Computed values

compound & space group & system & functional & remark & result & experiment \\
\hline
β-Sn & #141 & +2% biaxial strain in the (110) plane & PET-OMAD-S (machine-learned potential) & without LO-TO splitting & highest Γ-point phonon frequency 127 cm-1 & unstrained Sn (beta-Sn, body-centred tetragonal, I41/amd): highest zone-centre phonon 125.1 cm⁻¹ (300 K, Raman scattering) \\
Pt$_2$CuAl$_4$ & #123 & - & DFT-PBEsol & - & bulk modulus B 156 GPa & - \\
marcasite-type RuN$_2$ & - & +3% uniaxial strain along [001] & HSE12s & - & atomic volume 8.9 Å3/atom & - \\
Li$_3$ClI$_2$ & #44 & - & WC & - & lowest optical phonon frequency at Γ (imaginary shown as negative) 37.21 cm-1 & - \\
BaNbSbO$_6$ & #8 & - & HISS & doubtful & average electron effective mass 3.56 m_0 & - \\
Co$_2$SbAsSe$_2$ & #4 & - & DFT-PBEsol & - & formation enthalpy -0.39 eV per atom & - \\
TiIrP & #216 & - & DFT-r2SCAN & - & average electron effective mass 0.58 m_0 & - \\
CsRb$_2$Au$_3$As$_2$ & #166 & - & DFT-PBEsol & doubtful & static relative permittivity 13.8 & - \\
ScGaAu$_2$O$_6$ & #10 & - & DFT-r2SCAN & - & atomic volume 12.2 Å3/atom & - \\
ordered In$_2$S$_{0.5}$Se$_{0.5}$ & #12 & - & SCAN+rVV10 & - & atomic volume 26.1 Å3/atom & - \\
BaAgZn$_2$Ga & #44 & at 3 GPa & DFT (LDA) & - & atomic volume 20.0 Å3/atom & - \\
MnAg2 & P4/nmm & - & PBEsol+SOC & not the ground state & density of electronic states g(E) within roughly 0.2 eV on either side of the Fermi level 0.458 states/eV per atom; max. atomic spin moment m$_s$ 3.188 μ_B; magnitude of the largest atomic orbital magnetic moment 0.004 μ_B & - \\
TiRhCu & #15 & +3% biaxial strain in the (010) plane & DFT-HSE06 & without LO-TO splitting & highest Γ-point phonon frequency 265 cm-1 & - \\
K$_2$LiScI$_2$Br$_4$ & #87 & - & DFT-r2SCAN & - & formation enthalpy -1.92 eV per atom & - \\
BaSiF6 & R-3m & +3% uniaxial strain along [0001] & DFT-PBEsol & - & elastic strain energy 3.650 meV/atom; axial stress under uniaxial loading (tensile positive) 2.813 GPa & - \\
Eu$_2$FeH$_6$ & #225 & - & MACE-MPA-0 (machine-learned potential) & without LO-TO splitting & highest Γ-point phonon frequency 1614 cm-1 & - \\
ordered BeZn$_{0.5}$Cd$_{0.5}$Te$_2$ & #6 & - & DFT-r2SCAN & - & density ρ 5.455 g/cc; mean NN distance 2.517 Å; a-axis length 5.996 Å; unit-cell edge length b 4.207 Å; c-axis lattice parameter 8.524 Å; ∠(a, c) of the conventional cell 90.01 ° & - \\
ScIr2Al3 & P6/mmm & - & LAK & - & atomic volume 16.4 Å3/atom & - \\
Ba2Co3IrAs4 & C222 & - & DFT-PBEsol & doubtful: it relaxed to a cell whose proportions differ from the given one's by over 8% & net magnetic moment μ 0.08 μB/atom & - \\
InNbO4 & P2/c & at 2 GPa & CHGNet 0.3.0 (machine-learned potential) & without LO-TO splitting & highest Γ-point phonon frequency 699 cm-1 & InNbO4 (P2/c) at ambient pressure: highest zone-centre phonon 817 cm⁻¹ (powder, Raman spectroscopy) \\
TlPbTeBr & #160 & - & DFT-PBEsol & - & elastic stiffness c13 22.47 GPa; elastic stiffness c33 41.70 GPa; elastic stiffness c44 14.60 GPa; Poisson's ratio ν$_H$ in the Hill approximation 0.332; longitudinal sound speed in the polycrystalline material 2.385 km/s; speed of sound (shear waves, polycrystal) 1.197 km/s & - \\
HfTi$_2$Pt$_4$Bi$_4$ & #121 & - & PET-MAD-S 1.6 (machine-learned potential) & - & lowest optical phonon frequency at Γ (imaginary shown as negative) 62.19 cm-1; κ$_l$,avg (300 K) 4.345 W/(m K); lattice thermal conductivity κ$_⊥$ (normal to c) at 300 K 4.313 W/(m K); lattice thermal conductivity κ$_L$ along c at 300 K 4.410 W/(m K); direction-averaged lattice contribution to the thermal conductivity at 300 K with every element isotopically pure 4.363 W/(m K) & - \\
BaSrCd4In2Ga2 & Amm2 & - & DFT-r2SCAN & - & density ρ 6.609 g/cc; mean NN distance 2.905 Å; a-axis length 6.680 Å; unit-cell edge length b 6.629 Å; c-axis lattice parameter 11.84 Å; average of the 8 shortest interatomic distances from the Cd site 3.090 Å & - \\
RbAgH$_3$ & #139 & on the lattice of KAgH3 & DFT-PBEsol & - & lowest optical phonon frequency at Γ (imaginary shown as negative) 85.73 cm-1 & - \\
beta-As2Te3 & R-3m & -3% uniaxial strain along [0001] & r2SCAN+D3(BJ) & - & mean transverse strain ε$_{trans}$ 0.625 % & - \\
Cd$_3$HgZn$_2$Te$_6$ & #8 & - & r2SCAN+SOC & - & theoretical lowest direct band-gap energy E$_{dir}$ 0.651 eV & - \\
ScIrGa & #187 & - & DFT-r2SCAN & - & density ρ 10.17 g/cc; mean NN distance 2.648 Å; a-axis length 4.334 Å; c-axis lattice parameter 3.079 Å; average of the 3 shortest interatomic distances from the Ir site 2.503 Å & - \\
Ni$_3$N & #187 & on the lattice of Mn3N & PET-OMat-S (machine-learned potential) & without LO-TO splitting & highest Γ-point phonon frequency 553 cm-1 & - \\
AsSeCl & C2/m & at 4 GPa & DFT (LDA) & - & atomic volume 21.1 Å3/atom & - \\
Ti$_5$Ta & #189 & - & DFT-r2SCAN & - & density of electronic states g(E) within roughly 0.2 eV on either side of the Fermi level 1.351 states/eV per atom & - \\
Sr$_2$BiCl$_2$ & #139 & - & SevenNet-0 (machine-learned potential) & - & lowest optical phonon frequency at Γ (imaginary shown as negative) 46.83 cm-1 & - \\
Nb$_4$TaMo$_3$ & #123 & - & HISS & - & theoretical E$_{gap}$ 0.00 eV & - \\